First-principles data

Formula & Symmetry & Case & Theory & Remark & Result & observed \\
\hline
tetragonal BeZn4Se5 & I-4 & - & GLLB-SC & - & hole mass (harmonic mean over directions) 0.313 m_e & - \\
orthorhombic B3N2P & Fmm2 & - & GFN1-xTB (tight binding) & doubtful & hole mass (harmonic mean over directions) 0.578 m_e & - \\
tetragonal Ba2RuPbS6 & P4/mmm & - & DFT (PBEsol) & - & reflectance at 589 nm 24.87 %; refractive index at 589 nm 1.825; extinction coefficient at 589 nm 1.317; refractive index at 193 nm 1.516; extinction coefficient at 193 nm 1.563 & - \\
orthorhombic ZrZnPbAl & Pmmm & - & MS-B86bl & doubtful & mean Fermi velocity 6.058 10⁵ m/s & - \\
triclinic CuS2C2O6H6 & P-1 & - & r2SCAN+D3(BJ) & - & net magnetic moment 0.1 μB per atom & - \\
PuAl3 & Pm-3m & +3% biaxial strain in the (001) plane & DFT (r2SCAN) & - & volume 20 Å³ per atom & - \\
Zr3Rh2PdAlIn2 & Amm2 & +2% biaxial strain in the (001) plane & DFT (r2SCAN) & - & lattice constant a 3.503 Å; lattice constant b 13.33 Å; lattice constant c 7.288 Å; density 8.220 g/cm³; mean distance to the nearest neighbour 2.678 Å; shortest distance from Al to its first shell of neighbours 2.510 Å & - \\
alpha-Zn3P2 & P42/nmc & -3% biaxial strain in the (001) plane & DFT (r2SCAN) & - & volume 18 Å³ per atom & unstrained Zn3P2 (P42/nmc): volume 18.59 Å³/atom (diffraction) \\